DFT results

Task: estimate the DFT (PBEsol) result for MgZnSi2N4 (Pc) (at 10 GPa).
Answer: hole conductivity effective mass (directional harmonic mean) 1.108 mₑ

Q: What does PET-MAD-S 1.6 (machine-learned potential) give for ordered Ge$_{0.5}$SiSn$_{0.5}$C (#44)?
A: The cell volume per atom is 14.9 Å³ per atom.

Q: What does DFT (PBE) give for Mg2PtPd (Fm-3m)?
A: The cell volume per atom is 16.0 Å³ per atom.

Task: estimate the r2SCAN meta-GGA result for ScNbB$_4$ (#191).
Answer: elastic stiffness coefficient c$_{33}$ 434.7 GPa, elastic stiffness coefficient c$_{44}$ 247.2 GPa, ν$_{VRH}$ 0.122, aggregate compressional wave velocity V$_P$ 10.41 km s⁻¹, transverse acoustic velocity v$_T$ in polycrystalline form 6.830 km s⁻¹ and Debye temperature from elastic constants 1051 K

Task: estimate the DFT (PBE) result for CaEuAl$_8$ (#65).
Answer: mass density 3.202 g/cm³, mean distance to the closest neighbouring atom 2.745 angstrom, a-axis lattice constant 6.149 angstrom, b 11.26 angstrom, unit-cell edge length c 6.112 angstrom and ⟨d⟩ from the Ca site to its 16 NNs 3.437 angstrom

Experiment gives Sb2SeTe2 (R-3m) a bulk modulus of 44 GPa (powder, high-pressure X-ray diffraction).
Task: estimate the MACE-MPA-0+D3(BJ) (machine-learned potential) result for Sb$_2$SeTe$_2$ (#160).
Answer: bulk elastic modulus 38 GPa

In experiments on CdCr2S4 (Fd-3m), the optical gap is 1.6 eV (spinel, 298 K).
Task: estimate the HSE06 hybrid DFT result for spinel CdCr2S4 (Fd-3m).
Answer: calculated VBM–CBM gap 1.97 eV

Q: What does DFT (PBEsol) give for ordered InTa$_{0.5}$Nb$_{1.5}$Ge$_2$Sb (#107)?
A: The cell volume per atom is 18.8 Å³ per atom.

Q: What does MACE-MPA-0 (machine-learned potential) give for NaV$_2$S$_4$ (#10)?
A: The bulk elastic modulus is 35 GPa.

Task: estimate the DFT (PBEsol) result for WC$_2$ (#194) (lattice fixed to that of WB$_2$).
Answer: calculated VBM–CBM gap 0.00 eV

Q: What does Stillinger-Weber (force field) give for ordered Cd$_{0.6}$Hg$_{0.4}$S$_{0.4}$Te$_{0.6}$ (#8)?
A: The polycrystalline shear modulus in the Voigt-Reuss-Hill approximation is 21.73 GPa and the polycrystalline Young's modulus (Hill) is 56.89 GPa.

In the lab, TaGa3 (I4/mmm) shows a volume of 16.05 Å³/atom (diffraction).
Task: estimate the PET-OMat-S (machine-learned potential) result for D022 TaGa$_3$.
Answer: cell volume per atom 16.0 Å³ per atom

Experiment gives AgZn (Pm-3m) a volume of 15.72 Å³/atom (diffraction).
Q: What does RPBE give for AgZn (#123)?
A: The cell volume per atom is 16.8 Å³ per atom.

Q: What does PBE+U give for KFeP$_3$O$_9$ (#146)?
A: The a-axis lattice constant is 10.51 angstrom and the unit-cell edge length c is 7.073 angstrom.

Task: estimate the DFT (PBE) result for Cd$_2$Zn$_5$O$_7$ (#160) (lattice fixed to that of Mg$_2$Zn$_5$O$_7$).
Answer: mean distance to the closest neighbouring atom 1.960 angstrom and ⟨d⟩ from the Cd site to its 4 NNs 2.130 angstrom

Q: What does DFT (PBEsol) give for L12 TiZn$_3$ (#221) (+1% strain applied along the [110] axis)?
A: The density of electronic states g(E) within roughly 0.2 eV on either side of the Fermi level is 0.756 states/eV per atom, the ⟨v$_F$⟩ is 3.559 10⁵ m/s, the energy difference ΔE with respect to the unstrained lattice is 0.169 meV per atom and the σ (uniaxial, tension positive) is 0.597 GPa.

Task: estimate the DFT (PBEsol) result for ordered YSc$_{0.5}$In$_{0.5}$N$_2$ (#160) (remark: without LO-TO splitting).
Answer: maximum zone-center phonon frequency (no LO-TO splitting) 586 cm⁻¹

Task: estimate the PBE+D3(BJ) result for AlBNAs (#187).
Answer: heat of formation -0.14 eV/atom

Task: estimate the DFT (PBEsol) result for In$_2$GaPAs$_2$ (#156).
Answer: heat of formation -0.20 eV/atom

Task: estimate the DFT (PBE) result for HfZr$_2$TaO$_8$ (#115) (remark: doubtful).
Answer: density of electronic states g(E) within roughly 0.4 eV on either side of the Fermi level 0.306 states/eV per atom

Task: estimate the MACE-MPA-0 (machine-learned potential) result for Mn$_2$FeNi$_9$ (#65) (-2% biaxial strain parallel to (001)).
Answer: cell volume per atom 11.1 Å³ per atom

Q: What does GFN1-xTB (tight binding) give for InGaN2 (R-3m) (at 16 GPa)?
A: The lowest optical-branch frequency at the BZ center (negative for an imaginary mode) is 126.3 cm⁻¹.

Task: estimate the DFT-LDA result for CsCl-type CaTl ([001], [110] shear strain component = +3.38%).
Answer: lowest optical-branch frequency at the BZ center (negative for an imaginary mode) 129.0 cm⁻¹

As measured, BAs (F-43m) has a smallest direct gap of 4.12 eV (298 K, ellipsometry).
Task: estimate the HSE06@PBE result for cubic BAs (#216).
Answer: calculated direct gap E$_g$,dir 4.062 eV